## Y₂AgGa₃ (Fmmm, orthorhombic)
DFT-r2SCAN results
volume: 20.9 Å³/atom

## Ca₃Ir(CN)₃ (P6₃/m, hexagonal)
DFT-r2SCAN results
volume: 16.1 Å³/atom

## Ca4Co3In16 (P4/mmm)
DFT-r2SCAN results
volume: 23.0 Å³/atom

## Pd₄CuAg₃ (I4/mmm, tetragonal)
DFT-r2SCAN results
volume: 15.3 Å³/atom

## Li₄Pu₃ZrSe₈ (R-3m, rhombohedral)
DFT-r2SCAN results
volume: 23.4 Å³/atom

## Hf₁₀FeSnSb₄ (I422, tetragonal)
DFT-r2SCAN results
volume: 21.0 Å³/atom

## Cs2(PF6)F2 (C2/m)
DFT-r2SCAN results
volume: 21.3 Å³/atom

## C₉H₁₁AlN₂ (C2/m, monoclinic)
r2SCAN+rVV10 results
volume: 9.6 Å³/atom
expt.: volume 9.94 Å³/atom (100 K, diffraction)

## Y₂Ni₃AuGa₄ (P-4m2, tetragonal)
DFT-r2SCAN results
volume: 16.8 Å³/atom

## AuGa (Cmcm, orthorhombic)
DFT-r2SCAN results
volume: 18.6 Å³/atom
expt.: AuGa (Pnma): volume 17.14 Å³/atom (diffraction)

## Zr₁₂Zn₃Al (P4/mmm, tetragonal)
DFT-r2SCAN results
volume: 20.6 Å³/atom

## LaNiPtSn₂ (P4/nmm, tetragonal)
DFT-r2SCAN results
volume: 21.3 Å³/atom

## Na₄BiH (C2/m, monoclinic)
r2SCAN+rVV10 results
volume: 25.0 Å³/atom

## MnAlGe (Pnma)
DFT-r2SCAN results
volume: 14.5 Å³/atom
expt.: MnAlGe (P4/nmm): volume 15.15 Å³/atom (diffraction)

## C₂H₁₂N₆O₈S₂Zn (I-42d, tetragonal)
r2SCAN+rVV10 results
volume: 10.1 Å³/atom

## HfZr2IrAu2Al3 (Amm2)
DFT-r2SCAN results
volume: 18.0 Å³/atom

## FePd₈Zn₂ (Immm, orthorhombic)
DFT-r2SCAN results
volume: 14.8 Å³/atom

## MoOs₃ (P6₃/mmc, hexagonal)
DFT-r2SCAN results
volume: 14.4 Å³/atom

## C₁₆H₃₆I₈N₄O₄Pb₃ (P-1, triclinic)
r2SCAN+rVV10 results
volume: 13.9 Å³/atom

## LiIn₂GaI₄ (P2/m, monoclinic)
r2SCAN+rVV10 results
volume: 35.5 Å³/atom

## KGdAuSe₃ (Cmcm, orthorhombic)
r2SCAN+rVV10 results
volume: 26.9 Å³/atom

## YPt₃Ge (P4mm, tetragonal)
DFT-r2SCAN results
volume: 18.6 Å³/atom

## NbFeCo2 (P4/mmm)
DFT-r2SCAN results
volume: 13.1 Å³/atom

## MoTe₃SeBr (P-1, triclinic)
r2SCAN+rVV10 results
volume: 29.3 Å³/atom